palladium monoselenide (PdSe) (P42/m) was studied in HSE06 with spin-orbit coupling, where its offset of the lowest direct bandgap above the fundamental bandgap (HSE06 hybrid functional with spin–orbit interaction) equals 0.39 eV and its spin–orbit lowering of the HSE06 gap E_g equals -0.01 eV. Within r²SCAN+rVV10, GaInTe (P3m1) is found to have a heat of formation of -0.18 eV atom⁻¹. Within r2SCAN, NbRh6Zr (P63/mmc) is found to have a heat of formation of -0.65 eV atom⁻¹. Experimentally, AuSb3 (Im-3m) has a volume of 28.09 Å³/atom (diffraction). Within r²SCAN+rVV10, AuSb3 (R-3m) is found to have an atomic volume of 25.5 Å^3/atom. Experimentally, LiYF4 (I41/a) has a band gap of 10.48 eV, an optical gap of 10.7 eV (single crystal, reflection spectra) and a density of 3.99 g/cm³ (scheelite). LiYF4 (I41/a) was studied in HSE06, where its calculated minimum vertical gap between the valence and conduction bands equals 10.29 eV, its calculated band-gap energy (incl. SOC) equals 10.28 eV, its mass per unit volume equals 3.97 g/cc and its decomposition energy ΔE_d (compound minus competing phases) equals -31 meV atom⁻¹. Within r2SCAN, Se at infinite dilution in C2TaTi (P4/mmm) is found to have a solution energy of Se on the C site of 1.38 eV, a ΔH_sol(Se on C site) at saturation of 2.81 eV and a relaxation volume of Se on the C site of 13.3 Å^3. Within r2SCAN, Ru5Si3Zr2 (R-3m) is found to have a heat of formation of -0.75 eV atom⁻¹. Within r2SCAN, RbAuS3 (C2/c) is found to have a heat of formation of -0.55 eV atom⁻¹. alpha-SrSiO3 (C2/c) was studied in HSE06, where its electron complexity factor (HSE06) equals 1, its smallest principal electron effective mass (HSE06) equals 0.46 m_e, its largest principal electron effective mass (HSE06) equals 0.48 m_e, its smallest HSE06-calculated vertical energy difference between the electron band and the next band near the CB edge equals 1.41 eV, its assured Fermi surface complexity factor for electrons from HSE06 equals 1 and its assured electron density-of-states effective mass (HSE06) equals 0.46 m_e. SSb2 (P21/m) was studied in r²SCAN+D4, where its B_0 equals 17 GPa. Within GW (G0W0 from r²SCAN), lithium beryllium silicate (Li2BeSiO4) (C2221) (start: r²SCAN) is found to have a calculated E_gap of 9.44 eV. MgZn4Te5 (P3m1) was studied in r2SCAN, where its mass per unit volume equals 5.19 g/cc, its decomposition energy ΔE_d (compound minus competing phases) equals 17 meV atom⁻¹ and its energy of cohesion equals 2.54 eV atom⁻¹. C2SiV5 (I4/mcm) was studied in r2SCAN, where its net magnetization equals 0.00 μB per atom. Within r²SCAN+rVV10, C40 chromium disilicide is found to have a net magnetization of 0.00 μB per atom. Within r²SCAN+rVV10, BS5Ta4 (C2/m) is found to have an atomic volume of 17.3 Å^3/atom. an AlFe3Mn4(02-21) slab (R-3m) was studied in r2SCAN, where its specific surface energy equals 1.81 J m⁻².